Simulation summary

Ti$_{4}$As$_{3}$ (I-43d, cubic); PBEsol; calculated band gap 0.0 eV
La36W5TeO72 (P-1); HSE06; calculated band gap 4.6 eV
K$_{3}$Cr(O$_{2}$)$_{4}$ (I-42m, tetragonal); HSE06; calculated band gap 4.0 eV
Ba$_{7}$W$_{4}$O$_{19}$ (C2/m, monoclinic); DD-r2SCANH with spin-orbit coupling; calculated band gap 5.1 eV
MgZn$_{2}$S$_{3}$ (Cmc2$_{1}$, orthorhombic); G0W0 with spin-orbit coupling; calculated band gap 4.4 eV
InGa$_{3}$Te$_{4}$ (P6$_{3}$mc, hexagonal); HSE06; calculated band gap 0.9 eV
hexagonal Na$_{2}$CO$_{3}$; r2SCAN+rVV10; calculated band gap 4.0 eV
Ag$_{24}$MnP$_{24}$S$_{23}$ (P1, triclinic); HSE06; calculated band gap 0.7 eV
ScMnSi (P-62m, hexagonal); r2SCAN; calculated band gap 0.0 eV
beta-Ca$_{2}$SiO$_{4}$; HSE06; calculated band gap 6.6 eV
LuAg$_{16}$In$_{7}$B$_{8}$S$_{32}$ (I-4, tetragonal); HSE06; calculated band gap 2.2 eV
Sc$_{2}$S$_{3}$ (Fddd, orthorhombic); an optimally tuned hybrid; calculated band gap 2.4 eV [experiment: band gap 2.78 eV]
Fe$_{2}$Ni$_{5}$Ga (Fmmm, orthorhombic); r2SCAN; calculated band gap 0.0 eV
CoSn (P6$_{3}$/mmc, hexagonal); r2SCAN; calculated band gap 0.0 eV [experiment: CoSn (P6/mmm): band gap 0 eV (metallic, no gap)]
RbAg$_{3}$Te$_{2}$ (C2/m, monoclinic); HSE06; calculated band gap 1.0 eV
TlIn$_{3}$S$_{5}$ (C2/m, monoclinic); r2SCAN; calculated band gap 2.1 eV
PtSnTe (Pca2$_{1}$, orthorhombic); HSE06 with spin-orbit coupling; calculated band gap 0.2 eV
PbTeSe$_{3}$ (P2$_{1}$/c, monoclinic); HSE06; calculated band gap 1.5 eV
Cs8Cu16IrV7Se32 (P1); HSE06; calculated band gap 1.4 eV
Ge$_{3}$Te$_{2}$S (P-3m1, trigonal); HSE06; calculated band gap 0.4 eV
LaMgI$_{5}$ (Cmcm, orthorhombic); HSE06; calculated band gap 2.6 eV
Fe$_{21}$Al$_{2}$B$_{6}$ (Fm-3m, cubic); r2SCAN; calculated band gap 0.0 eV
Mg3HgO4 (Pmn21); HSE06; calculated band gap 2.6 eV
MgZn$_{2}$Te$_{2}$Se (Cmc2$_{1}$, orthorhombic); HSE06; calculated band gap 2.7 eV
BiCd$_{2}$O$_{2}$(AsO$_{4}$) (Cmc2$_{1}$, orthorhombic); G0W0 with spin-orbit coupling; calculated band gap 4.2 eV
Ag3Sc(PO4)2 (C2/m); HSE06; calculated band gap 3.3 eV
Sc$_{3}$MgRu$_{2}$ (P4/mmm, tetragonal); r2SCAN; calculated band gap 0.0 eV
Pd$_{9}$Si$_{2}$ (Pnma, orthorhombic); PBEsol; calculated band gap 0.0 eV
Y$_{4}$PtSe$_{3}$ (I4/mmm, tetragonal); optB86b-vdW; calculated band gap 0.0 eV
GaAl3O6 (R-3); HSE06; calculated band gap 7.0 eV [experiment: GaAl3O6 (alloy, R-3c): band gap 7.88 eV (film, XPS energy-loss onset)]
ScTi2Co3 (P4/mmm); r2SCAN+rVV10; calculated band gap 0.0 eV
SrCaGe (P4/nmm, tetragonal); G0W0 with spin-orbit coupling; calculated band gap 1.1 eV